First-principles data

V4SSeTe6 (space group P3m1, No. 156); rev-vdW-DF2; theoretical band gap: 0.00 eV
MgAg2 (space group Immm, No. 71); LDA (remark: without LO-TO splitting); highest zone-center phonon: 238 cm-1
CdZnSSe (space group P3m1, No. 156), -0.5% (0001) biaxial strain; Stillinger-Weber (force field); volume: 23.7 Å³/atom
Pd3In (space group Pm-3m, No. 221); PET-OMAD-S (machine-learned potential); bulk modulus: 157 GPa
HgZn5SeTe5 (space group P3m1, No. 156); PET-MAD-S 1.6 (machine-learned potential); elastic constant C44: 18.95 GPa
Au2InSn2Sb (space group P-4m2, No. 115); PBEsol; lattice constant a: 4.703 Å; lattice constant c: 6.688 Å; density: 9.743 g/cm³; mean distance to the nearest neighbour: 2.877 Å
Rb2SnF6 (space group P-3m1); HSE03; theoretical smallest direct gap: 7.138 eV
PbSi5C6 (space group P3m1), -2.4% biaxial strain in the (0001) plane; PBE; volume: 11.2 Å³/atom
Cd2SSe (space group P3m1), +3% uniaxial strain along [0001]; Stillinger-Weber (force field); volume: 26.7 Å³/atom
BiSbSe3 (space group C2, No. 5); LDA; formation energy: -0.25 eV/atom
1T-rhodium ditelluride, +1.2% (0001) biaxial strain; PBEsol; lattice constant a: 3.954 Å; lattice constant c: 5.231 Å; density: 8.395 g/cm³; mean distance to the nearest neighbour: 2.643 Å; shortest distance from Rh to its first shell of neighbours: 2.643 Å; longest distance from Rh to its first shell of neighbours: 2.643 Å [experiment: unstrained RhTe2 (CdI2 type, P-3m1): a = 3.92, c = 5.41 Å (high-temperature form, quenched from 1200 C, X-ray diffraction); unstrained RhTe2 (P-3m1): density 8.26 g/cm³ (X-ray density)]
GaAl2Sb3 (space group Imm2, No. 44); PBEsol; electron effective mass: 0.15 m_e
aluminum tantalate (AlTaO4) (space group P2/c, No. 13), at 3 GPa; PBEsol; volume: 9.9 Å³/atom [experiment: AlTaO4 (C2/m) at ambient pressure: volume 11.73 Å³/atom (diffraction)]
CuBi2O6 (space group P42/mnm); SevenNet-l3i5 (machine-learned potential); lowest optical phonon at the zone centre (negative if imaginary): 45.55 cm⁻¹
CdZn7S6Te2 (space group P3m1, No. 156), +0.5% (11-20) biaxial strain; PET-OMAD-S (machine-learned potential); volume: 22.1 Å³/atom
PbPdCo2O4 (space group P2/m, No. 10), under uniaxial strain of +1.5% in the [010] direction, other dimensions fixed; PET-OMat-S (machine-learned potential); energy relative to the unstrained cell: 2.091 meV/atom; uniaxial stress, positive in tension: 3.788 GPa
YSc2N3 (space group P-3m1, No. 164); revPBE; shear modulus (Hill average): 132.3 GPa; Young's modulus (Hill average): 315.9 GPa; elastic constant C11: 353.8 GPa; elastic constant C12: 87.88 GPa; elastic constant C13: 73.75 GPa; elastic constant C33: 369.9 GPa
zinc germanium nitride (ZnGeN2) (space group R-3m, No. 166); PBE+D3; hole mass (harmonic mean over directions): 0.631 m_e; shear modulus (Hill average): 92.30 GPa; Young's modulus (Hill average): 239.8 GPa; elastic constant C11: 419.5 GPa; elastic constant C12: 117.6 GPa
magnesium metagermanate (MgGeO3) (space group R32, No. 155), -1.6% (11-20) biaxial strain; r²SCAN; electron effective mass: 0.34 m_e
tetragonal perovskite barium titanate; PBE; theoretical band gap: 1.77 eV [experiment: band gap 3.26 eV (tetragonal, 298 K)]
alumina (Al2O3) (space group Fdd2, No. 43); PET-OMat-S (machine-learned potential); shear modulus (Hill average): 113.1 GPa; Young's modulus (Hill average): 283.7 GPa; Poisson's ratio (Hill average): 0.255; longitudinal speed of sound in a polycrystal: 9.340 km/s; transverse speed of sound in a polycrystal: 5.360 km/s; elastic Debye temperature: 865.1 K [experiment: Al2O3 (R-3c): transverse speed of sound 6.25 km/s (ceramic, AD995 alumina, density 3.88 g/cm3); Al2O3 (phase not stated): shear modulus 163.4 GPa, Poisson's ratio 0.22 (ceramic, 99% Al2O3), Debye temperature 923 K; Al2O3 (sapphire, R-3c): Young's modulus 379 GPa (single crystal); Al2O3 (α, R-3c): longitudinal speed of sound 11.15 km/s (acoustic velocity for backward Brillouin scattering)]
InAlO3 (space group R32, No. 155), 88% unlike-species pairs, R32 ordering; PBE; volume: 10.9 Å³/atom
rutile-type tungsten dioxide; PBEsol; volume: 11.0 Å³/atom [experiment: WO2 (P21/c): volume 11.09 Å³/atom (diffraction)]
CaCuOS (space group Pmmm, No. 47), at 5 GPa; PBEsol; mean Fermi velocity: 6.350 10⁵ m/s